AgHS [Ama2], (110) surface plane, 10.8 Å film
functional: DFT-r2SCAN
IP: 5.52 eV

MgPd7Sb2As2 [C2/m], Pb_As, 1 in 8
functional: r²SCAN+rVV10+SOC
DOS near EF (about ±0.4 eV): 0.432 states/eV per atom

YZn6Ga2 [P4/mmm], La_Y, 1 in 4
functional: DFT-r2SCAN
DOS near EF (about ±0.4 eV): 0.218 states/eV per atom

Cu2SiSe3 [Cc]
functional: DFT-HSE06
cell parameter a: 6.708 Å
unit cell dimension b: 11.84 Å
lattice constant c: 6.675 Å
calculated density: 5.161 g/cm^3
mean nearest-neighbor separation: 2.318 Å
interaxial angle β in the conventional cell: 107.9 °
observed: a = 6.669, b = 11.797, c = 6.633 Å (single crystal, single-crystal X-ray diffraction, on the paper's own axes), density 5.15 g/cm³ (β, monoclinic)

Ca2ZnN2 [I4/mmm], (100) surface plane, 3.6 Å film
functional: DFT (LDA)
surface energy σ: 1.10 J m⁻²

Mo [Im-3m], Ag substituting for Mo, 1 in 32
functional: DFT-r2SCAN
remark: doubtful
substitution energy E_sub: 1.88 eV

CoAu2Cu3Sn6 [P3m1], neutral Au vacancy (next to 1 Co, 1 Cu and 6 Sn), 36-atom cell
functional: DFT-PBEsol
DOS near EF (about ±0.4 eV): 0.460 states/eV per atom

Ta2W3Mo3 [Pmm2], neutral W-on-Ta antisite (next to 4 Mo, 4 Ta and 6 W), 32-atom cell, from the pure elements
functional: DFT-r2SCAN
E_f: 0.29 eV